Compound	Symmetry	Theory	Atomic volume [Å³ per atom]	experiment
Sr₃Ga₂P₄	C2/c	DFT-r2SCAN	25.0	-
Ti₃Sn₇O₂₀	Cmmm	DFT-HSE06	11.5	-
C₆N₄	P4₂/mnm	DFT-HSE06	21.2	-
NaCo₂(SeO₄)₂(OH)·H₂O	Cm	r2SCAN+U	10.8	-
NbTe₃	P2₁/m	r2SCAN+rVV10	27.4	-
calcite-type ScBO₃	-	r2SCANh	10.0	volume 9.93 Å³/atom (diffraction)
Fe₇Ti₅O₁₈	P1	r2SCAN+U+rVV10	10.4	-
Ba₄Cu₂Sc₂O₉	Fmmm	r2SCAN+U	16.1	-